DFT results

SbCl3, sheet
functional: PET-MAD-S 1.6 (machine-learned potential)
remark: without LO-TO splitting
highest-frequency Γ mode without LO–TO splitting: 270 cm-1

anhydrite (CaSO4)
functional: MACE-MPA-0 (machine-learned potential)
remark: without LO-TO splitting
highest-frequency Γ mode without LO–TO splitting: 1074 cm-1
experiment: highest zone-centre phonon 1160 cm⁻¹ (Raman)

CdBr2, freestanding sheet, biaxially strained in plane by +1.5%
functional: PBEsol
remark: without LO-TO splitting
highest-frequency Γ mode without LO–TO splitting: 172 cm-1

TaW2MoC4 (No. 38)
functional: PET-OMat-S (machine-learned potential)
remark: without LO-TO splitting
highest-frequency Γ mode without LO–TO splitting: 655 cm-1